Crystal  Symmetry  System  observed  Theory  Mean atomic volume [Å^3/atom]
Bi2Te  P-3m1  biaxially strained by +0.75% in the (0001) plane  -  SevenNet-l3i5 (machine-learned potential)  36.1
nickel mononitride  F-43m  -  -  PBEsol  9.7
ordered Hf0.5Ti0.5O2  R-3m  -  -  SevenNet-0 (machine-learned potential)  10.1
MoSTe  P-3m1  -1.5% biaxial strain in the (0001) plane  -  PET-OMAD-S+D3(BJ) (machine-learned potential)  19.0
copper monoxide  P42/mmc  biaxially strained by -1.5% in the (001) plane  unstrained CuO (C2/c): volume 10.11 Å³/atom (diffraction)  vdW-DF-cx  10.7
GeSi5  Imm2  at p = 2 GPa  -  LDA  19.8
chromium disilicide  I4/mmm  -  CrSi2 (P6422): volume 12.02 Å³/atom (diffraction)  MACE-MPA-0 (machine-learned potential)  11.8
niobium monophosphide  P-6m2  biaxially strained by +1.5% in the (0001) plane  -  PBEsol  15.9